{"formula": "Nb3S4", "sg": "P63/m", "case": "B substituting for S (6-fold site), 1 in 16", "xc": "HSEsol", "mean density of states in a window of roughly ±0.4 eV centred on EF [states/eV per atom]": 0.303}
{"formula": "paramontroseite VO₂", "xc": "r²SCAN+rVV10", "mean density of states in a window of roughly ±0.4 eV centred on EF [states/eV per atom]": 0.416, "spin polarization near EF [%]": 99.93, "maximum local spin moment [μ_B]": 0.919}
{"formula": "tetragonal Cu₄Ba₂GeSb₃", "sg": "P-4m2", "xc": "AM05", "mean density of states in a window of roughly ±0.4 eV centred on EF [states/eV per atom]": 0.344}
{"formula": "tetragonal SnPd₅Y", "sg": "P4/mmm", "case": "scandium at the yttrium position, with 25% scandium", "xc": "DFT (LDA)", "mean density of states in a window of roughly ±0.4 eV centred on EF [states/eV per atom]": 0.242}
{"formula": "monoclinic CuLa₆Se₅", "sg": "C2/m", "case": "neutral missing selenium atom (site 1 of 3), calculated in a cell of 36 atoms", "xc": "DFT-HSE06", "mean density of states in a window of roughly ±0.4 eV centred on EF [states/eV per atom]": 0.532}
{"formula": "Ni3Co", "sg": "P63/mmc", "xc": "DFT (LDA)", "mean density of states in a window of roughly ±0.4 eV centred on EF [states/eV per atom]": 1.477, "spin polarization near EF [%]": -69.09, "maximum local spin moment [μ_B]": 1.658, "experiment": "Ni3Co (alloy, Fm-3m): ordered moment = 1.9 μB (for Co, neutron diffuse scattering)"}
{"formula": "tetragonal ordered TiTa₀.₅Nb₀.₅Mo₆", "sg": "I4/mmm", "xc": "DFT-PBEsol", "mean density of states in a window of roughly ±0.4 eV centred on EF [states/eV per atom]": 0.630, "ΔH_mix relative to TiNbMo₆ (P4/mmm) and TiTaMo₆ (P4/mmm) [meV/atom]": -0.153}
{"formula": "monoclinic ordered La₃Sb₀.₅As₁.₅Bi", "sg": "C2", "xc": "DFT-HSE06", "mean density of states in a window of roughly ±0.4 eV centred on EF [states/eV per atom]": 0.109}